First-principles data

Formula & Symmetry & Case & Functional & Result & observed \\
\hline
rhombohedral Sr$_2$SSe & R$\bar{3}$m & - & HSE06 hybrid DFT & calculated band gap 3.20 eV & - \\
ScAgZnSn & Pmmm & - & LAK & density of states N(E) averaged over approximately E$_F$ ± 0.2 eV 0.451 states/eV per atom; avg. Fermi velocity v$_F$ 6.526 10⁵ m/s & - \\
lithium niobate-type magnesium titanate & - & +2% [11$\bar{2}$0] uniaxial strain & DFT-LDA & atomic volume 10.0 Å^3/atom & unstrained MgTiO3 (R-3): volume 10.26 Å³/atom (diffraction) \\
tetragonal AlInN$_2$ & P$\bar{4}$m2 & uniaxial [100] strain of +3%, laterally clamped & r2SCAN meta-GGA & mean nearest-neighbour distance 1.992 Å; minimum distance from N to its nearest neighbors 1.928 Å; longest center-to-vertex distance in the N coordination polyhedron 2.166 Å & - \\